DFT results

formula & symmetry & case & method & remark & result & experimental value \\
\hline
W3MoSi8 & C2/m & at 4 GPa & DFT-PBE & - & volume 13.4 A^3/atom & - \\
CuAgO$_{4}$ & No. 74 & [010] axis strained uniaxially by +2% & DFT-PBE & - & electronic density of states near the Fermi level (within about 0.4 eV) 0.727 states/eV per atom; spin polarization near the Fermi level -2.82 %; largest single-site spin moment (m$_{max}$) 0.070 μB; strain-induced change in total energy 1.725 meV/atom; tension-positive uniaxial stress 2.097 GPa & - \\
ordered Sc$_{0.5}$In$_{0.5}$N & No. 12 & biaxially strained by -0.8% in the (001) plane & PET-MAD-S 1.6 (machine-learned potential) & - & volume 11.8 A^3/atom & - \\
TiPbBa$_{2}$O$_{6}$ & No. 225 & - & DFT-r2SCAN & without LO-TO splitting & maximum zone-center phonon frequency (no LO-TO splitting) 735 1/cm & - \\
Mo$_{2}$W & No. 69 & biaxially strained by +1.5% in the (001) plane & SevenNet-l3i5 (machine-learned potential) & - & volume 16.1 A^3/atom & - \\
CuNiTi & No. 107 & - & PET-OMat-S (machine-learned potential) & - & volume 12.9 A^3/atom & - \\
ordered WS$_{0.25}$Se$_{1.75}$ & No. 156 & uniaxial strain ∥ [11$\bar{2}$0]: -3%, transverse dimensions constant & DFT (LDA) & doubtful & average electron effective mass 0.44 m0 & - \\
GeSc$_{2}$SeTe$_{3}$ & No. 44 & - & DFT-PBEsol & without LO-TO splitting & maximum zone-center phonon frequency (no LO-TO splitting) 232 1/cm & - \\
MoSi2-type Al$_{2}$Os & - & biaxially strained by +0.8% in the (001) plane & PET-OMAD-S (machine-learned potential) & - & volume 13.9 A^3/atom & - \\
MnFePtNi5 & P4/mmm & - & DFT-PBEsol & - & enthalpy of formation -0.15 eV/atom & - \\
Sn3S2Se & P-3m1 & on the lattice of Pb3S2Se & DFT-r2SCAN & - & lowest optical phonon frequency at Γ (imaginary shown as negative) -104.3 1/cm & - \\
Rb2Se3 & Cmc21 & -2.25% uniaxial strain along [010], other dimensions held & RPBE & - & average electron effective mass 0.47 m0 & - \\
NiPtFe$_{6}$ & No. 123 & uniaxial strain ∥ [100]: -1.5%, transverse dimensions constant & EAM (force field) & - & strain-induced change in total energy 2.835 meV/atom; tension-positive uniaxial stress -5.349 GPa & - \\
CuCeCaO$_{4}$ & No. 39 & (001) biaxial strain, ε$_{∥}$ = +1%, ε$_{⊥}$ = 0 & DFT (LDA) & - & electronic density of states near the Fermi level (within about 0.4 eV) 0.345 states/eV per atom; strain-induced change in total energy 1.985 meV/atom; average in-plane normal stress (+ tensile, − compressive) 3.155 GPa & - \\
NbCsNaSe$_{2}$ & No. 156 & - & PET-OMat-S (machine-learned potential) & - & enthalpy of formation -0.59 eV/atom & - \\
Mo$_{7}$Ti & No. 12 & [001] axis strained uniaxially by -3% & EAM (force field) & - & strain-induced change in total energy 13.74 meV/atom; tension-positive uniaxial stress -9.689 GPa & - \\
Al$_{2}$NP & No. 115 & - & DFT-r2SCAN & - & lowest optical phonon frequency at Γ (imaginary shown as negative) 226.6 1/cm & - \\
Mn$_{6}$Sr$_{4}$O$_{18}$I & No. 197 & - & DFT-r2SCAN & - & magnetic moment per atom 0.45 μ_B/atom & - \\
ordered W$_{0.5}$Mo$_{0.5}$O$_{3}$ & No. 103 & biaxially strained by -1% in the (110) plane & DFT-PBEsol & - & relative change in the (110) interplanar spacing -0.439 % & - \\
ScInO$_{3}$ & No. 156 & biaxially strained by -2.4% in the (11$\bar{2}$0) plane & DFT-PBEsol & - & volume 11.4 A^3/atom & - \\
Cu2Al2HfSnO8 & Imm2 & - & SevenNet-l3i5 (machine-learned potential) & - & enthalpy of formation -1.99 eV/atom & - \\
CuS2 & Pa-3 & -2% uniaxial strain along [111] & DFT-r2SCAN & - & computed band gap E$_{g}$ 0.00 eV & unstrained CuS2 (Pa-3): band gap 0 eV (a metal, no gap) \\
NbScLi$_{4}$N$_{4}$ & No. 10 & [100] axis strained uniaxially by -3% & DFT-HSE06 & - & computed band gap E$_{g}$ 1.95 eV & - \\
LiPd2Zn & Fm-3m & - & PW91 & - & electronic density of states near the Fermi level (within about 0.2 eV) 0.174 states/eV per atom; Fermi velocity averaged over the Fermi surface 10.53 10⁵ m/s & - \\
Al$_{3}$PtLa & No. 107 & - & rev-vdW-DF2 & - & volume 20.3 A^3/atom & - \\
Ba2ZrSnO6 & Fm-3m & at 8 GPa & DFT-PBEsol & - & volume 13.7 A^3/atom & - \\
WSSe & No. 187 & biaxially strained by -0.8% in the (0001) plane & PBE+D3(BJ) & - & volume 18.3 A^3/atom & - \\
Zn$_{4}$Hg$_{4}$S$_{5}$Se$_{3}$ & No. 8 & - & MACE-MPA-0 (machine-learned potential) & without LO-TO splitting & maximum zone-center phonon frequency (no LO-TO splitting) 285 1/cm & - \\
TiZrSrBaO$_{6}$ & No. 47 & at 6 GPa & DFT-PBE & - & longest Ti bond length in the first coordination shell 2.035 angstrom; dilatation ΔV/V -3.470 % & - \\
Ti$_{3}$Sr$_{2}$BaO$_{9}$ & No. 123 & - & DFT-PBEsol & doubtful & harmonic mean of the directional hole effective masses 1.125 m0 & - \\
TiZrZn$_{2}$O$_{6}$ & No. 12 & - & PBE0 & - & computed band gap E$_{g}$ 4.60 eV & - \\
rutile TiO$_{2}$ & - & - & DFT-PBE & doubtful & average electron effective mass 0.87 m0 & TiO2 (anatase, I41/amd): electron mass 1 m_e (single crystal) \\